Simulation summary

Calculations on needle-like strontium hafnium selenide with r2SCANh yield a theoretical least direct gap of 1.09 eV, a theoretical band gap with spin-orbit coupling of 1.03 eV, a density of 6.45 g/cm³ and an energy above competing phases of 16 meV/atom.
With r2SCANh, we obtain for BeMnAlBO6 (space group P21/c, no. 14) a theoretical least direct gap of 2.90 eV, a density of 4.19 g/cm³ and an energy above competing phases of 66 meV/atom.
Calculations on GeTeS (space group I212121, no. 24) with r2SCAN+rVV10 yield a theoretical least direct gap of 0.76 eV.
Calculations on La2VO5 (lanthanum vanadium oxide) (space group P21/m, no. 11) with r2SCAN+U yield a theoretical least direct gap of 1.71 eV.
With hybrid DFT (HSE06), we obtain for GeTcO4 (space group I41md, no. 109) a theoretical least direct gap of 2.13 eV, a density of 6.39 g/cm³ and an energy above competing phases of 24 meV/atom.
Calculations on InAl2BS6 (space group P31) with hybrid DFT (HSE06) yield a theoretical least direct gap of 3.10 eV.
Calculations on Mg2Sb2O7 (space group Fd-3m, no. 227) with hybrid DFT (HSE06) yield a theoretical least direct gap of 3.19 eV.
With r2SCANh, we obtain for SrHfTa2O6 (strontium hafnium tantalum oxide) (space group Pmmm, no. 47) a theoretical least direct gap of 0.62 eV, a density of 9.42 g/cm³ and an energy above competing phases of 54 meV/atom.
With hybrid DFT (HSE06), we obtain for AlOsO4 (aluminum osmium oxide) (space group P-421m, no. 113) a theoretical least direct gap of 1.62 eV.
Calculations on GeS2 (germanium disulfide) (space group I-42d, no. 122) with hybrid DFT (HSE06) yield a theoretical least direct gap of 3.78 eV, a density of 1.56 g/cm³ and an energy above competing phases of 8 meV/atom. In experiments on GeS2 (orthorhombic, Fdd2), the density is 2.94 g/cm³ (single crystal).
Calculations on TlMg2OsO6 (space group C2) with PBE0 yield a theoretical least direct gap of 3.02 eV and a density of 7.54 g/cm³.
With DFT (r2SCAN), we obtain for AgAlTi2O6 (silver aluminum titanium oxide) (space group C2/m, no. 12) a theoretical least direct gap of 2.80 eV.
Calculations on LiAlV2S6 (lithium aluminum vanadium sulfide) (space group C2, no. 5) with r2SCAN+rVV10 yield a theoretical least direct gap of 0.84 eV.
Calculations on ordered NiSe0.5S0.5 (space group P-6m2, no. 187) with r2SCAN+rVV10 yield a theoretical least direct gap of 0.81 eV.
Calculations on CuGa3O5 (copper gallium oxide) (space group P21/m, no. 11) with DFT (r2SCAN) yield a theoretical least direct gap of 0.77 eV.
Calculations on zinc-blende BP (space group F-43m) with r2SCANh yield a theoretical least direct gap of 4.19 eV, a density of 2.99 g/cm³ and an energy above competing phases of -304 meV/atom. As measured, it has a density of 2.97 g/cm³ (cubic, theoretical density). As measured, BP (F-43m) has a smallest direct gap of 4.25 eV (film, photo- and electroreflectance).